{"formula": "wurtzite aluminum phosphide (11-20) surface", "case": "7.8 Å film", "xc": "PBEsol+D3(BJ)", "electron affinity χ [eV]": 4.0}
{"formula": "zinc blende gallium nitride", "sg": "F-43m", "observed": "C11 = 285 GPa (4.7 K, picosecond acoustics); GaN (F-43m): Young's modulus = 293 GPa (film, Berkovich nanoindentation), C12 = 149 GPa (film, 515 nm, 295 K, surface Brillouin scattering), C44 = 157.7 GPa (film, 515 nm, 295 K, surface Brillouin scattering); GaN (P63mc): shear modulus = 118 GPa, Poisson's ratio = 0.255 (isotropic average of measured elastic constants)", "xc": "DFT-PBE", "arithmetic mean of the Voigt and Reuss shear moduli [GPa]": 102.7, "E_Hill [GPa]": 256.7, "elastic stiffness coefficient c11 [GPa]": 252.1, "elastic stiffness coefficient c12 [GPa]": 130.1, "elastic stiffness coefficient c44 [GPa]": 145.6, "VRH Poisson's ratio": 0.249}
{"formula": "GeSiN2O", "sg": "Cm", "case": "neutral V_N (next to 1 Ge and 2 Si), 30-atom cell, from the pure elements", "xc": "MACE-MPA-0 (machine-learned potential)", "formation energy [eV]": 3.5}
{"formula": "Ag3PS4 (silver thiophosphate)", "sg": "Pmn21", "case": "(100) surface, 15.1 Å film", "xc": "DFT-r2SCAN", "surface energy γ [J m⁻²]": 0.3}
{"formula": "TiTaSi4", "sg": "Amm2", "xc": "rev-vdW-DF2", "density of states within about 0.4 eV of the Fermi energy [states/eV per atom]": 0.405}
{"formula": "Si2CGe", "sg": "P3m1", "xc": "PBE+D3(BJ)", "remark": "doubtful: it includes the strain energy of another functional's geometry", "ΔE_f [eV atom⁻¹]": 0.3}
{"formula": "PdTeSe (11-20) surface", "sg": "P3m1", "case": "5.9 Å film", "xc": "DFT-PBE", "electron work function [eV]": 5.0}
{"formula": "CoCrS2Br2", "case": "neutral Co vacancy in a sheet, 36-atom cell", "xc": "DFT-PBEsol", "density of states within about 0.4 eV of the Fermi energy [states/eV per atom]": 0.393, "electron spin polarization in an energy window around E_F [%]": 34.06, "maximum local spin moment [μ_B]": 2.498}
{"formula": "Hf3As2S3", "sg": "P-62m", "case": "(10-10) surface, 6.2 Å film", "xc": "DFT-PBEsol", "VBM depth below vacuum [eV]": 3.7}
{"formula": "wurtzite copper(I) chloride (11-20) surface", "case": "5.6 Å film", "xc": "SevenNet-l3i5 (machine-learned potential)", "surface energy γ [J m⁻²]": 0.0}
{"formula": "zinc blende indium antimonide", "sg": "F-43m", "case": "neutral Sb_i, 32-atom cell, Sb-rich", "xc": "DFT (LDA)", "formation energy [eV]": 2.4}
{"formula": "CoAgAs4 (11-20) surface", "sg": "R-3m", "case": "4.2 Å film", "xc": "MACE-MPA-0 (machine-learned potential)", "surface energy γ [J m⁻²]": 0.4}
{"formula": "Al5In3P6As2", "sg": "C2", "xc": "DFT-PBE", "average distance from In to its 4 nearest neighbors [Å]": 2.572, "average distance from Al to its 4 nearest neighbors [Å]": 2.426}
{"formula": "NbMo (010) surface", "sg": "Cmmm", "case": "11.5 Å film", "xc": "DFT-PBEsol", "electron work function [eV]": 4.6}
{"formula": "AuAg9In2", "sg": "P4/mmm", "case": "neutral Au_In, 24-atom cell, from the pure elements", "xc": "MACE-MPA-0 (machine-learned potential)", "formation energy [eV]": 0.0}
{"formula": "YAlO3 (yttrium orthoaluminate)", "sg": "R-3c", "case": "(11-20) surface, 5.3 Å film", "xc": "SevenNet-l3i5+D3(BJ) (machine-learned potential)", "surface energy γ [J m⁻²]": 1.5}